DFT results

PW91 gives Ge2SSe3 (space group C2) a computed smallest direct gap of 1.681 eV.
PBE+SOC gives Ga$_3$P$_2$Sb (space group I-4m2, #119) a computed smallest direct gap of 0.381 eV. Experimentally, Ga3P2Sb (alloy, F-43m) has a band gap of 1.7 eV (film, spectroscopic ellipsometry).
SCAN predicts that ScSr$_2$TaO$_6$ (space group Pmm2, #25) (+1% uniaxial strain along [100]) has a computed smallest direct gap of 1.836 eV.
PBE0@PBE gives tin disulfide (space group Fd-3m, #227) (+0.8% uniaxial strain along [111]) a computed smallest direct gap of 2.820 eV. In experiments on unstrained SnS2 (CdI2 type, P-3m1), the smallest direct gap is 2.88 eV (single crystal, forbidden direct transitions, optical absorption).
HSE06@PBE predicts that GaAl$_2$BN$_4$ (space group P3m1, #156) (at 9 GPa) has a computed smallest direct gap of 5.145 eV.
HSE06@PBE predicts that ordered Sn$_{0.75}$Ge$_{0.25}$S (space group Cm, #8) has a computed smallest direct gap of 1.501 eV. Experiment gives Sn0.75Ge0.25S (Pnma) a smallest direct gap of 1.31 eV (nanostructure, diffuse reflectance).
HSE gives HgZnSeTe (space group R3m, #160) a computed smallest direct gap of 0.596 eV.
rSCAN gives CdTe$_2$ (space group Pa-3, #205) a computed smallest direct gap of 0.905 eV.
HSE06@PBE gives a freestanding sheet of ordered Cd$_{0.5}$Mg$_{0.5}$Cl$_2$ a computed smallest direct gap of 5.500 eV.
GGA-PBE predicts that CaPbTi$_2$O$_6$ (space group P4mm, #99) has a computed smallest direct gap of 2.292 eV.
HSE06@PBE gives willemite-II silicon nitride (space group I-43d, #220) a computed smallest direct gap of 5.731 eV. As measured, Si3N4 (c (cubic), Fd-3m) has a band gap of 4.8 eV.
GW (G₀W₀@PBE) predicts that CuAlC$_2$O$_6$ (space group R-3, #148) (+1.5% biaxial strain in the (0001) plane) has a computed smallest direct gap of 3.400 eV.